Computed values

Bi3AsSe3 in R3m, #160 | hybrid DFT (HSE06) | theoretical band gap: 0.05 eV
Ca2MnTiO5 in Ima2 | r2SCAN+U, with HSE06's ε∞ | static permittivity: 24.9
Ca3Al4Si6 in P-3m1, (10-11) surface | DFT (r2SCAN) | surface energy: 0.79 J/m²
LaYO3 in R3c, #161 | DFT (r2SCAN) | net moment: 0.00 μB per atom
chalcopyrite ZnGeP2 in I-42d | AMSET without the carriers' screening of phonons (r2SCAN's bands fitted to HSE06's, with spin-orbit coupling) | mobility with 10¹⁹ holes per cm³ at 600 K by AMSET: 70 cm²/(V s)
α-MoGe2 | DFT (r2SCAN) | volume: 15.7 Å³ per atom [experiment: volume 15.65 Å³/atom (diffraction)]
chalcopyrite CuAlSe2 in I-42d | perturbation theory (r2SCAN) | electronic permittivity, as AMSET was given it: 7.0
Ta2Sb4O11 in P-1, #2, gap: G0W0, wavelength: 532, pitch: 239, height: 266 | Meep, on r2SCAN with the gap of G0W0 from r2SCAN | efficiency of a flat lens's zone at 532 nm: 40.9 %
Sc3Hf2Sb3 in P63/mcm, #193 | DFT (r2SCAN) | bulk modulus: 96 GPa
AuTl2Bi in Cmcm | r2SCAN+rVV10 | energy of formation: -0.01 eV per atom
Cs2(O2)Br in C2/m, #12 | rev-vdW-DF2 | energy of formation: -1.31 eV per atom
InGeO3 in C2/m, #12 | DFT (r2SCAN) | energy of formation: -1.74 eV per atom
laffittite (AgHgAsS3) | at 0 K, r2SCAN+rVV10 | largest clamped Pockels coefficient r: 11.48 pm/V | largest clamped n³r: 249.2 pm/V | clamped n³r over the permittivity along the field in the best direction: 12.66 pm/V
GaAl3Sb4 in P-43m | r2SCAN, on the structure from HSEsol, of the electrons alone, at long wavelengths | refractive index in r2SCAN: 3.327 | birefringence in r2SCAN: 0.000
CaNiIn3 in Pnma, #62, (103) face, non-spin-polarized | DFT (r2SCAN) | surface energy: 0.92 J/m²
Li2In2SiS6 in Cc, #9 | r2SCAN+rVV10 | volume: 21.8 Å³ per atom [experiment: volume 21.87 Å³/atom (296 K, diffraction)]
ZrNb2C2 in R3m, #160 | DFT (r2SCAN) | density: 7.26 g/cm³ | cohesive energy: 7.45 eV/atom | states at Fermi level: 0.443 per eV per atom
Y10Ga3Te3 in P-62m, #189 | r2SCAN+rVV10 | density: 5.82 g/cm³ | energy above competing phases: 30 meV/atom | cohesive energy: 4.66 eV/atom | states at Fermi level: 0.59 per eV per atom
InOBr in Pmmn, #59 | r2SCAN+rVV10 | lattice thermal conductivity along a at 300 K by the Boltzmann equation in r2SCAN: 6.94 W/(m K) | lattice thermal conductivity along b at 300 K by the Boltzmann equation in r2SCAN: 6.72 W/(m K) | lattice thermal conductivity along c at 300 K by the Boltzmann equation in r2SCAN: 0.66 W/(m K) | free path beyond which half of the heat is carried at 300 K by the Boltzmann equation in r2SCAN: 12.6 nm | mean lattice thermal conductivity with one isotope of each element at 300 K by the Boltzmann equation in r2SCAN: 4.80 W/(m K) | share of the heat-carrying phonons' scattering that is by four-phonon collisions at 300 K by the Boltzmann equation in r2SCAN: 23.4 %
SrNi2(AsO4)2 in I41cd, #110 | r2SCAN+U | theoretical band gap: 3.72 eV
MgZrBi in P4/nmm, #129 | r2SCAN+rVV10 | volume: 23.7 Å³ per atom
Ba4Zr3O10 in I4/mmm, #139 | G0W0 from r2SCAN, before the exciton | theoretical band gap by G0W0, before the exciton: 5.22 eV
Ti3B4 in Immm, #71 | DFT (r2SCAN) | shear modulus: 227 GPa | Young's modulus: 513 GPa
Ho2O2(CN2) in P-3m1, element: C, hole: whole | r2SCAN, with a whole hole | first inflection of the C K edge with a whole hole: 287.6 eV | first peak of the C K edge with a whole hole: 288.0 eV | cross-section at the first peak of the C K edge with a whole hole: 14.345 Mb | tallest peak of the C K edge with a whole hole: 288.0 eV